Computed values

SevenNet-l3i5 (machine-learned potential) run on rhombohedral Cu2ScInO4 (R-3m) finished: stiffness matrix element C44 = 18.78 GPa, Voigt-Reuss-Hill Poisson ratio ν_VRH = 0.364, aggregate compressional wave velocity VP = 5.713 km s⁻¹, transverse acoustic velocity vT in polycrystalline form = 2.640 km s⁻¹, Debye temperature from elastic wave velocities = 370.8 K
PET-OMAD-S+D3(BJ) (machine-learned potential) run on rhombohedral ordered Bi2S0.5Se1.5Te (R3m) finished: stiffness matrix element C44 = 36.00 GPa, Voigt-Reuss-Hill Poisson ratio ν_VRH = 0.295
SevenNet-l3i5 (machine-learned potential) run on trigonal Ru3PtNi2 (P3m1) finished: stiffness matrix element C44 = 56.63 GPa, Voigt-Reuss-Hill Poisson ratio ν_VRH = 0.365, aggregate compressional wave velocity VP = 5.194 km s⁻¹, transverse acoustic velocity vT in polycrystalline form = 2.393 km s⁻¹, Debye temperature from elastic wave velocities = 336.7 K
HSE12s run on MnIrCoPb (F-43m) finished: stiffness matrix element C44 = 73.91 GPa, largest atomic spin magnetic moment = 4.403 μB, Voigt-Reuss-Hill Poisson ratio ν_VRH = 0.336, aggregate compressional wave velocity VP = 3.840 km s⁻¹, transverse acoustic velocity vT in polycrystalline form = 1.909 km s⁻¹, Debye temperature from elastic wave velocities = 251.3 K
PET-MAD-S 1.6+D3(BJ) (machine-learned potential) run on AgIn2AsS2 (I-4m2) finished: stiffness matrix element C44 = 15.27 GPa, Voigt-Reuss-Hill Poisson ratio ν_VRH = 0.385, aggregate compressional wave velocity VP = 3.817 km s⁻¹, transverse acoustic velocity vT in polycrystalline form = 1.649 km s⁻¹, Debye temperature from elastic wave velocities = 188.7 K
MACE-MPA-0 (machine-learned potential) run on hexagonal BaMg6Ag4 (P-6m2) finished: stiffness matrix element C44 = 23.76 GPa, Voigt-Reuss-Hill Poisson ratio ν_VRH = 0.289, aggregate compressional wave velocity VP = 3.752 km s⁻¹, transverse acoustic velocity vT in polycrystalline form = 2.044 km s⁻¹, Debye temperature from elastic wave velocities = 237.8 K
MACE-MPA-0 (machine-learned potential) run on trigonal Ca2ZnO3 (P-3m1) finished: stiffness matrix element C44 = 51.17 GPa, Voigt-Reuss-Hill Poisson ratio ν_VRH = 0.354, aggregate compressional wave velocity VP = 6.467 km s⁻¹, transverse acoustic velocity vT in polycrystalline form = 3.070 km s⁻¹, Debye temperature from elastic wave velocities = 441.0 K
PET-MAD-S 1.6+D3(BJ) (machine-learned potential) run on rhombohedral ordered Cd0.2Hg0.4Zn0.4Se (R3m), R3m atomic arrangement with 12% mixed pairs finished: stiffness matrix element C44 = 15.93 GPa, maximum zone-centre phonon frequency ω_max of the modelled cell = 229.9 cm⁻¹, energy relative to the R3m ordering with 0% unlike pairs = -0.258 meV/atom, Voigt-Reuss-Hill Poisson ratio ν_VRH = 0.349, aggregate compressional wave velocity VP = 3.431 km s⁻¹, transverse acoustic velocity vT in polycrystalline form = 1.650 km s⁻¹
PET-MAD-S 1.6 (machine-learned potential) run on trigonal In3AlGa2N3Sb3 (P31m) finished: stiffness matrix element C44 = 29.14 GPa, Voigt-Reuss-Hill Poisson ratio ν_VRH = 0.307, aggregate compressional wave velocity VP = 4.363 km s⁻¹, transverse acoustic velocity vT in polycrystalline form = 2.300 km s⁻¹, Debye temperature from elastic wave velocities = 274.8 K
PET-MAD-S 1.6 (machine-learned potential) run on rhombohedral CdSc4P4Se (R3m) finished: stiffness matrix element C44 = 12.51 GPa, Voigt-Reuss-Hill Poisson ratio ν_VRH = 0.407, aggregate compressional wave velocity VP = 5.170 km s⁻¹, transverse acoustic velocity vT in polycrystalline form = 2.046 km s⁻¹, Debye temperature from elastic wave velocities = 231.7 K
PET-OMat-S (machine-learned potential) run on tetragonal ordered LiIn0.5Ga0.5Te2 (I-42m) finished: stiffness matrix element C44 = 13.24 GPa, Voigt-Reuss-Hill Poisson ratio ν_VRH = 0.300, aggregate compressional wave velocity VP = 3.028 km s⁻¹, transverse acoustic velocity vT in polycrystalline form = 1.619 km s⁻¹, Debye temperature from elastic wave velocities = 169.3 K
PET-OMat-S (machine-learned potential) run on tetragonal HfPd6Sn (P4/mmm) finished: stiffness matrix element C44 = 81.24 GPa, Voigt-Reuss-Hill Poisson ratio ν_VRH = 0.305, aggregate compressional wave velocity VP = 4.594 km s⁻¹, transverse acoustic velocity vT in polycrystalline form = 2.434 km s⁻¹, Debye temperature from elastic wave velocities = 319.6 K
PET-OMat-S (machine-learned potential) run on CdIn4Sb4S (R3m) finished: stiffness matrix element C44 = 13.72 GPa, Voigt-Reuss-Hill Poisson ratio ν_VRH = 0.323, aggregate compressional wave velocity VP = 3.394 km s⁻¹, transverse acoustic velocity vT in polycrystalline form = 1.736 km s⁻¹, Debye temperature from elastic wave velocities = 177.6 K
SevenNet-l3i5 (machine-learned potential) run on tetragonal Al4MnPd5 (P4/mmm) (remark: not the ground state; doubtful: it relaxed to a cell whose proportions differ from the given one's by over 8%) finished: stiffness matrix element C44 = 43.53 GPa, Voigt-Reuss-Hill Poisson ratio ν_VRH = 0.404, aggregate compressional wave velocity VP = 4.661 km s⁻¹, transverse acoustic velocity vT in polycrystalline form = 1.871 km s⁻¹, Debye temperature from elastic wave velocities = 257.7 K
HSE06 hybrid DFT run on NaCl-type yttrium monosulphide finished: stiffness matrix element C44 = 22.00 GPa, Voigt-Reuss-Hill Poisson ratio ν_VRH = 0.310, aggregate compressional wave velocity VP = 5.763 km s⁻¹, transverse acoustic velocity vT in polycrystalline form = 3.025 km s⁻¹, Debye temperature from elastic wave velocities = 366.1 K; vs lab value: C44 = 30 GPa, Poisson's ratio = 0.284 (NaCl type, polycrystal), longitudinal speed of sound = 5.79 km/s (from the elastic constants, on a single crystal), transverse speed of sound = 3.181 km/s (single crystal, isotropic average of ultrasonic single-crystal elastic constants), Debye temperature = 370 K (from elastic constants, calculated from measured sound velocities, sound velocity)
EAM (force field) run on rhombohedral Ta6Pd7 (R-3m) finished: stiffness matrix element C44 = 33.63 GPa, Voigt-Reuss-Hill Poisson ratio ν_VRH = 0.392, aggregate compressional wave velocity VP = 4.390 km s⁻¹, transverse acoustic velocity vT in polycrystalline form = 1.852 km s⁻¹, Debye temperature from elastic wave velocities = 242.4 K
DFT (PBEsol) run on rhombohedral CsCuF6 (R-3) finished: stiffness matrix element C44 = 2.83 GPa, Voigt-Reuss-Hill Poisson ratio ν_VRH = 0.329, aggregate compressional wave velocity VP = 2.200 km s⁻¹, transverse acoustic velocity vT in polycrystalline form = 1.110 km s⁻¹, Debye temperature from elastic wave velocities = 145.3 K
SevenNet-0 (machine-learned potential) run on TaMoCo6 (I4mm) finished: stiffness matrix element C44 = 86.70 GPa, Voigt-Reuss-Hill Poisson ratio ν_VRH = 0.386, aggregate compressional wave velocity VP = 5.422 km s⁻¹, transverse acoustic velocity vT in polycrystalline form = 2.333 km s⁻¹, Debye temperature from elastic wave velocities = 343.8 K
MACE-MPA-0 (machine-learned potential) run on tetragonal Ta5RuGe2 (P-4m2) finished: stiffness matrix element C44 = 70.58 GPa, Voigt-Reuss-Hill Poisson ratio ν_VRH = 0.346, aggregate compressional wave velocity VP = 4.914 km s⁻¹, transverse acoustic velocity vT in polycrystalline form = 2.386 km s⁻¹, Debye temperature from elastic wave velocities = 315.2 K
DFT (PBEsol) run on cubic tantalum monoboride (Fm-3m) finished: stiffness matrix element C44 = 129.8 GPa, Voigt-Reuss-Hill Poisson ratio ν_VRH = 0.235, aggregate compressional wave velocity VP = 6.104 km s⁻¹, transverse acoustic velocity vT in polycrystalline form = 3.592 km s⁻¹, Debye temperature from elastic wave velocities = 519.4 K
MACE-MPA-0 (machine-learned potential) run on rhombohedral NbSn3S7Se (R3m) finished: stiffness matrix element C44 = 18.51 GPa, Voigt-Reuss-Hill Poisson ratio ν_VRH = 0.260, aggregate compressional wave velocity VP = 3.949 km s⁻¹, transverse acoustic velocity vT in polycrystalline form = 2.248 km s⁻¹, Debye temperature from elastic wave velocities = 257.7 K
PET-OMat-S (machine-learned potential) run on trigonal SrIrPdO6 (P312) finished: stiffness matrix element C44 = 33.91 GPa, Voigt-Reuss-Hill Poisson ratio ν_VRH = 0.320, aggregate compressional wave velocity VP = 4.726 km s⁻¹, transverse acoustic velocity vT in polycrystalline form = 2.433 km s⁻¹, Debye temperature from elastic wave velocities = 333.2 K
PET-OMAD-S (machine-learned potential) run on trigonal In4NPAs2 (P3m1) finished: stiffness matrix element C44 = 23.58 GPa, Voigt-Reuss-Hill Poisson ratio ν_VRH = 0.316, empirical Vickers hardness estimate = 4.103 GPa, aggregate compressional wave velocity VP = 4.241 km s⁻¹, transverse acoustic velocity vT in polycrystalline form = 2.198 km s⁻¹, Debye temperature from elastic wave velocities = 253.4 K
GFN1-xTB (tight binding) run on hexagonal ordered GaSb0.25As0.75 (P6_3mc) finished: stiffness matrix element C44 = 21.90 GPa, Voigt-Reuss-Hill Poisson ratio ν_VRH = 0.293, empirical Vickers hardness estimate = 4.111 GPa, aggregate compressional wave velocity VP = 4.253 km s⁻¹, transverse acoustic velocity vT in polycrystalline form = 2.302 km s⁻¹, Debye temperature from elastic wave velocities = 260.6 K
PET-OMat-S (machine-learned potential) run on trigonal Hf2TiCr3C2 (P3m1) finished: stiffness matrix element C44 = 11.45 GPa, Voigt-Reuss-Hill Poisson ratio ν_VRH = 0.444, aggregate compressional wave velocity VP = 4.350 km s⁻¹, transverse acoustic velocity vT in polycrystalline form = 1.377 km s⁻¹, Debye temperature from elastic wave velocities = 196.4 K
MACE-MPA-0 (machine-learned potential) run on tetragonal Pt5Ni3 (I-4m2) finished: stiffness matrix element C44 = 91.64 GPa, Voigt-Reuss-Hill Poisson ratio ν_VRH = 0.354, aggregate compressional wave velocity VP = 4.427 km s⁻¹, transverse acoustic velocity vT in polycrystalline form = 2.103 km s⁻¹, Debye temperature from elastic wave velocities = 291.5 K
SevenNet-l3i5 (machine-learned potential) run on hexagonal CoIrSi (P6_3/mmc) finished: stiffness matrix element C44 = 85.27 GPa, Voigt-Reuss-Hill Poisson ratio ν_VRH = 0.384, aggregate compressional wave velocity VP = 5.470 km s⁻¹, transverse acoustic velocity vT in polycrystalline form = 2.371 km s⁻¹, Debye temperature from elastic wave velocities = 344.7 K
PET-OMat-S (machine-learned potential) run on hexagonal Mn4CuC2As (P-6m2), with the lattice vectors of Mn4AuC2As finished: stiffness matrix element C44 = 30.41 GPa, Voigt-Reuss-Hill Poisson ratio ν_VRH = 0.346, aggregate compressional wave velocity VP = 5.180 km s⁻¹, transverse acoustic velocity vT in polycrystalline form = 2.515 km s⁻¹, Debye temperature from elastic wave velocities = 370.2 K
MACE-MPA-0 (machine-learned potential) run on hexagonal ordered V2CSn0.5Ge0.5 (P-6m2) finished: stiffness matrix element C44 = 76.02 GPa, Voigt-Reuss-Hill Poisson ratio ν_VRH = 0.279, aggregate compressional wave velocity VP = 6.321 km s⁻¹, transverse acoustic velocity vT in polycrystalline form = 3.503 km s⁻¹, Debye temperature from elastic wave velocities = 497.4 K
MACE-MPA-0 (machine-learned potential) run on Fe5Pt3 (I-4m2) finished: stiffness matrix element C44 = 98.66 GPa, Voigt-Reuss-Hill Poisson ratio ν_VRH = 0.351
Stillinger-Weber (force field) run on rhombohedral ordered Cd0.2Zn0.8S0.4Se0.6 (R3m) finished: stiffness matrix element C44 = 32.43 GPa, Voigt-Reuss-Hill Poisson ratio ν_VRH = 0.294, aggregate compressional wave velocity VP = 4.832 km s⁻¹, transverse acoustic velocity vT in polycrystalline form = 2.610 km s⁻¹, Debye temperature from elastic wave velocities = 306.6 K
SevenNet-l3i5+D3(BJ) (machine-learned potential) run on trigonal In2GaSe2S (P3m1) finished: stiffness matrix element C44 = 6.50 GPa, Voigt-Reuss-Hill Poisson ratio ν_VRH = 0.329